Computed values

GGA-PBEsol predicts that MoCdInF6 (No. 149) has a single-crystal elastic constant C33 of 23.62 GPa, a single-crystal elastic constant C44 of 9.85 GPa, a maximum site-projected spin moment of 1.903 μ_B, a VRH Poisson's ratio of 0.362, a longitudinal acoustic velocity (polycrystalline average) of 3.054 km s⁻¹ and a polycrystalline shear wave velocity of 1.419 km s⁻¹.
r²SCAN predicts that Te (P3121) (at 1 GPa) has a single-crystal elastic constant C33 of 74.24 GPa, a single-crystal elastic constant C44 of 33.28 GPa, a VRH Poisson's ratio of 0.234, a longitudinal acoustic velocity (polycrystalline average) of 2.749 km s⁻¹, a polycrystalline shear wave velocity of 1.621 km s⁻¹ and a Debye temperature from elastic constants of 164.9 K. In the lab, Te (P3121) shows a C44 of 30.9 GPa (at room temperature, on a single crystal). In the lab, Te (P3121) at ambient pressure shows a C33 of 71.7 GPa (single crystal) and a Debye temperature of 153 K (low-temperature value). In the lab, Te (P3221) at ambient pressure shows a transverse speed of sound of 1.41 km/s (polycrystal, 98% dense, ultrasonic pulse-echo). In the lab, Te (hexagonal, P3121) at ambient pressure shows a Poisson's ratio of 0.33 and a longitudinal speed of sound of 2610 m/s (293 K).
LDA predicts that ordered In0.25Al0.5Ga0.25As0.25P0.75 (No. 6) has a theoretical direct gap Eg,dir of 1.005 eV.
PET-MAD-S 1.6 (machine-learned potential) predicts that RaAu2F6 (Immm) has a volume of 17.8 Å³/atom.
PET-OMAD-S (machine-learned potential) gives RuAl2 (No. 139) (remark: without LO-TO splitting) a highest-frequency Γ mode without LO–TO splitting of 430 cm-1.
r²SCAN gives Co2PtNi (No. 139) ((100) in-plane biaxial strain of -2%) a lowest ω_opt(Γ) (< 0 if imaginary) of 155.3 cm-1.
TASK gives LaNbSe4 (No. 13) (remark: doubtful) a mh* (harmonic average over directions) of 0.499 m₀.
GGA-PBEsol predicts that ordered Ge0.25Si0.75 (No. 9) (uniaxial strain ε = -3% along [100]) has a D(E) averaged from about 0.2 eV below to about 0.2 eV above EF of 0.156 states/eV per atom, a strain energy Es of 7.862 meV/atom and a uniaxial stress (tension positive) of -4.523 GPa.
GGA-PBEsol gives HfPdGe (No. 216) an average electron effective mass of 0.63 m₀.
HSE gives Sr2Sn (Fm-3m) (at 2 GPa) a theoretical E_gap of 0.83 eV.
MACE-MPA-0+D3(BJ) (machine-learned potential) predicts that CsOsF6 (R-3m) has a volume of 19.8 Å³/atom.
r²SCAN gives Cr2NiAu3Pd2 (No. 69) a theoretical E_gap of 0.00 eV.
SOGGA gives BaMgF2 (No. 166) a lowest ω_opt(Γ) (< 0 if imaginary) of 94.65 cm-1.
HSE predicts that B2 IrAl (No. 221) (uniaxial strain ε = -2.25% along [001]) has a volume of 13.1 Å³/atom.
MS2 predicts that TaNbMoNi (F-43m) (on the lattice of TaNbMoRh) has a magnetic moment per atom of 0.29 μB/atom.
rVV10 gives TiSn2Se6 (No. 148) a lattice parameter a of 6.756 Å, a c of 17.49 Å, a crystal density of 5.471 g/cc and a mean distance to the closest neighbouring atom of 2.656 Å.